r2SCAN+D3(BJ) run on ordered Al0.5Ga0.5Te in Cm, #8 finished: lowest q = 0 optical phonon frequency ν_opt (minus sign if imaginary) = 42.24 cm⁻¹
PBEsol run on ordered Mg0.25Zn0.25Hg0.5S in I-42m, #121 finished: CBM effective mass = 0.11 m₀
PBEsol run on intermetallic VNi5 in P4/mmm, #123 finished: average DOS within approximately ±0.2 eV of the Fermi level = 1.481 states/eV per atom, near-E_F spin polarization = -48.24 %, G_VRH = 96.59 GPa, Young's modulus E in the Hill approximation = 253.9 GPa, stiffness matrix element C11 = 388.8 GPa, stiffness matrix element C12 = 104.7 GPa
WC run on Sr2MgAs2 (strontium magnesium arsenide) in Cmc2_1, #36 finished: calculated band-gap energy = 1.22 eV
r2SCAN run on SbNbO4 in P2_1/c, #14 finished: average distance between Sb and its 6 nearest neighbours = 2.401 Å
HISS run on Hg2Cd3S2Te3 in Imm2 finished: calculated band-gap energy = 0.96 eV
r2SCAN run on LuBa2PO6 in Fm-3m, #225 finished: calculated band-gap energy = 5.21 eV
PBEsol run on AuSnSb (gold tin antimonide) in Pmn2_1, #31 finished: mean atomic volume = 25.3 Å3/atom
MACE-MPA-0 (machine-learned potential) run on ordered MgHfAs0.5P1.5 in Pm, #6, at 6 GPa finished: mean atomic volume = 18.0 Å3/atom
r2SCAN run on Ga3P2Bi in P3m1, #156 (remark: without LO-TO splitting) finished: highest-frequency Γ mode without LO–TO splitting = 356 cm⁻¹
PET-OMat-S (machine-learned potential) run on ordered ZnSn0.5Ge0.5As2 in I-4, #82 (remark: without LO-TO splitting) finished: highest-frequency Γ mode without LO–TO splitting = 244 cm⁻¹
PBEsol run on In2SbN in P-4m2, #115 finished: mean atomic volume = 23.6 Å3/atom
PBEsol run on Sr2CaRuS6 in I4/m finished: ΔH_f = -1.25 eV per atom
HISS run on RbAu3Si (rubidium gold silicide) in R3m, #160, +1.5% biaxial strain in the (11-20) plane finished: calculated direct gap E_g,dir = 0.266 eV, E_strained − E_unstrained = 3.049 meV atom⁻¹, average in-plane stress (tensile positive) = 1.384 GPa
SCAN run on KRuSe2 (potassium ruthenium selenide) in R3m, #160 finished: average DOS within approximately ±0.2 eV of the Fermi level = 0.978 states/eV per atom, ⟨v_F⟩ = 1.882 10⁵ m/s
optB88-vdW run on Ti5Zr in P-62m finished: calculated band-gap energy = 0.00 eV
PBEsol run on FeAsO4 in I4_1md, #109 finished: calculated density = 5.973 g/cc, average nearest-neighbor distance = 1.847 Å, unit cell dimension a = 6.135 Å, c-axis length = 5.755 Å, mean distance d_avg of the 6 nearest atoms from the Fe site = 1.877 Å [experimental value: FeAsO4 (monoclinic, P21/c): density 4.32 g/cm³ (single crystal, specific gravity)]
r2SCAN run on PbGe9 in Cm finished: calculated band-gap energy = 0.00 eV
Stillinger-Weber (force field) run on Zn2Cd4SeS3Te2 in C2, #5, -3% biaxial strain in the (001) plane finished: lowest q = 0 optical phonon frequency ν_opt (minus sign if imaginary) = 76.87 cm⁻¹
PBEsol run on monoclinic Ga2O3, +2% biaxial strain in the (001) plane finished: lowest q = 0 optical phonon frequency ν_opt (minus sign if imaginary) = 105.9 cm⁻¹, mean high-frequency relative permittivity = 4.249, orientationally averaged refractive index in the long-wavelength limit = 2.061 [experimental value: unstrained Ga2O3 (C2/m): electronic permittivity 3.7 (from n squared); unstrained Ga2O3 (β, C2/m): refractive index 1.95 (at 800 nm, approximate, anisotropy very small)]
HISS run on intermetallic TaW2Mo in Immm, #71, at 8 GPa finished: calculated band-gap energy = 0.00 eV
PET-MAD-S 1.6 (machine-learned potential) run on GeS2 in Pna21 finished: mean atomic volume = 24.0 Å3/atom [experimental value: GeS2 (I-42d): volume 22.88 Å³/atom (diffraction)]
optB88-vdW run on CdI2-type SnSe2, +4.5% shear strain between [11-20] and [1-100] finished: E_strained − E_unstrained = 5.861 meV atom⁻¹, tangential stress = 1.526 GPa
r2SCAN+SOC run on intermetallic WCoIr in Imm2, #44 finished: magnetic moment per atom = 0.44 μ_B/atom